* Cd4HgS4Se (R3m), (11-20) surface, 4.2 Å film: N12 conduction band minimum below the vacuum level 3.65 eV
* Ir₂CaSiGe(100) (#107), 8.2 Å thick film: r²SCAN γ_surf 1.79 J m⁻²
* Ca8SnPbO10 (P4): PBEsol average volume per atom 14.3 A^3/atom
* Rh₂MnTeO₈ (#10), neutral Mn antisite on the Rh site, 24-atom cell, chemical potentials of the pure elements: BEEF-vdW (remark: doubtful: it includes the strain energy of another functional's geometry) defect formation enthalpy ΔH_f -2.77 eV
* GaBaNaF₆ (#149), neutral O interstitial, 27-atom cell, chemical potentials of the pure elements: optB88-vdW (remark: doubtful: it includes the strain energy of another functional's geometry) defect formation enthalpy ΔH_f 1.93 eV
* Cr₄ZrHf (#216): r2SCAN-L density of states within about 0.4 eV of the Fermi energy 0.798 states/eV per atom
* Ca2MgZn4Al3 (P-4m2), neutral Ca-on-Al antisite (5-fold site), 30-atom cell: rev-vdW-DF2 density of states within about 0.4 eV of the Fermi energy 0.445 states/eV per atom
* Nb5Se2 (I4/mmm), sheet, 1 layer: HSE06+D3(BJ) (remark: doubtful: it includes the strain energy of another functional's geometry) formation energy per atom -0.40 eV/atom
* Cd₄S₃Te(112̄0) (#160), 6.3 Å thick film: r²SCAN ionization potential 5.86 eV
* GaFe₃ (#63): r²SCAN net magnetic moment μ 1.78 μB/atom
* SrNb2O6 (C2/m): PBEsol average high-frequency dielectric constant 4.173, long-wavelength index of refraction (isotropic average) 2.043
* CaO (P63/mmc), (10-10) surface, 10.3 Å film: r²SCAN calculated energy band gap 3.03 eV; vs lab value: bulk CaO (Fm-3m): optical gap 6.9 eV (at an unstated temperature)
* In4SbSe3 (I4/mmm), (100) surface, 14.7 Å film: HSE06 electron work function 4.19 eV
* BeCsF₃(001) (#19), 12.9 Å thick film: PBEsol conduction band minimum below the vacuum level 0.69 eV
* Al₃PdRh₂ (#123): PBEsol density of states within about 0.4 eV of the Fermi energy 0.332 states/eV per atom
* Zr₂Hf₃Se₁₀, vanadium replacing Zr in a sheet, substitution level 1/4: WC (remark: doubtful: the moment doesn't fit the electron count, so bands are partly filled on this k-mesh) total spin moment per cell 1.625 μB, maximum atom-resolved spin moment 1.501 μB